DFT results

Q: What does HISS give for PdPtZr6 (#200)?
A: The calculated E_g is 0.00 eV.

Task: estimate the WC result for Al2Ga3La (#164).
Answer: cell volume per atom 19.8 Å³ per atom

Q: What does LDA (VWN) give for ZnRh2Nb (#123)?
A: The electronic density of states near the Fermi level (within about 0.2 eV) is 0.792 states/eV per atom and the mean magnitude of the group velocity on the Fermi surface is 4.791 10⁵ m/s.

Q: What does OFR2 give for Sc2Te2Se (#9)?
A: The reciprocal of the direction-averaged inverse hole effective mass is 0.233 m_0 and the Sc2Se3–Sc2Te3 mixing energy (R-3c endmembers as reference) is 26.07 meV per atom.

Task: estimate the vdW-DF-cx result for tetragonal WCaO4.
Answer: cell volume per atom 12.9 Å³ per atom
Experimentally, it has a volume of 13.03 Å³/atom (diffraction).

Q: What does DFT (PBEsol) give for RuPt5Ge2Si (#38)?
A: The cell volume per atom is 14.9 Å³ per atom.

Task: estimate the DFT (PBEsol) result for ScY2CdN (#123).
Answer: lowest optical phonon frequency at Γ (imaginary shown as negative) 102.0 cm-1

Q: What does r2SCAN meta-GGA give for Al8NiNb2 (#123)?
A: The electronic density of states near the Fermi level (within about 0.4 eV) is 0.479 states/eV per atom.

Task: estimate the vdW-DF-cx result for Y2Si3 (#43).
Answer: electronic density of states near the Fermi level (within about 0.2 eV) 0.412 states/eV per atom

Q: What does DFT (PBEsol) give for Ir2Si (#139) (at the lattice parameters of Pt2Si)?
A: The calculated E_g is 0.00 eV.

Q: What does MACE-MPA-0+D3(BJ) (machine-learned potential) give for Bi2AuK4Rb (#166) (remark: without LO-TO splitting)?
A: The highest Γ-point phonon frequency is 148 cm-1.

Task: estimate the r2SCAN meta-GGA result for SrGa4 (Fmmm) (remark: doubtful).
Answer: electronic density of states near the Fermi level (within about 0.4 eV) 0.193 states/eV per atom